Crystal, Space group, Case, Method, Remark, Magnetization M [μB per atom], expt.
tetragonal Cr3NiAl4, P4/mmm, -, PBEsol, -, 0.94, -
cubic molybdenum tribromide, Pm-3m, -, PBEsol, not the ground state; doubtful, 0.72, -
Sc2NiAlO6, R3, -, PBEsol, -, 0.10, -
cubic MnPd2Au, Fm-3m, -, r2SCAN, -, 1.18, -
trigonal HfVS3Te, P3m1, (0001) in-plane biaxial strain of -3%, TM, -, 0.20, -
CrGa, Pm-3m, +1.6% uniaxial strain along [111], PBEsol+SOC, -, 0.00, -
tetragonal CaCuFeGe2, I-4m2, -, vdW-DF-cx, not the ground state, 0.41, -
Sc2MnTeO8, Cmmm, spins ferromagnetic, r2SCAN+rVV10, -, 0.25, -
tetragonal Fe2AgSe2, I4/mmm, in the unit cell of Fe2TlSe2, HSE06, -, 1.31, -
orthorhombic BaLa2Mn2O7, Cmcm, -, r2SCAN, -, 0.67, -
trigonal Cu3Pt2Ni, P3m1, -, HSE06, -, 0.25, -
tetragonal FePb4, P4/mcc, -, rVV10, -, 0.41, -
cubic Mn2CoIn, F-43m, (001) in-plane biaxial strain of +2.4%, rSCAN, doubtful, 0.45, "unstrained Mn2CoIn (F-43m): saturation moment per atom = 0.475 μB (polycrystal, 5 K, SQUID)"
orthorhombic Mo2Co5Rh, Amm2, "+3% (010) biaxial strain, out-of-plane dimension fixed", r2SCAN, -, 0.52, -
tetragonal MnNi5Ga4, P4/mmm, -, PBEsol, -, 0.41, -
hexagonal UCuGe, P-6m2, -, HSE06, -, 0.91, -
Mo2VSe2Te4, P3m1, "+2% biaxial strain in the (0001) plane, other dimensions held", vdW-DF2, -, 0.12, -
tetragonal La2Ni3MnSi4, P-4m2, in the unit cell of La2Ni3MnGe4, AM05, -, 0.27, -
tetragonal Tl3MnCl5, I4/mcm, -, LDA, -, 0.56, -
cubic manganese hexafluorotitanate, Fm-3m, -, LDA+U, -, 0.62, -
D022 VPd3, I4/mmm, -, HSE06, -, 0.29, -
Co4NiSi5, P4/m, -, PBEsol, -, 0.06, -
cubic Ru2FeAl, Fm-3m, "two-up, two-down spin sequence", WC, -, 0.00, -
monoclinic C16H28CuN2O2, C2/c, -, r2SCAN+D3(BJ), -, 0.02, -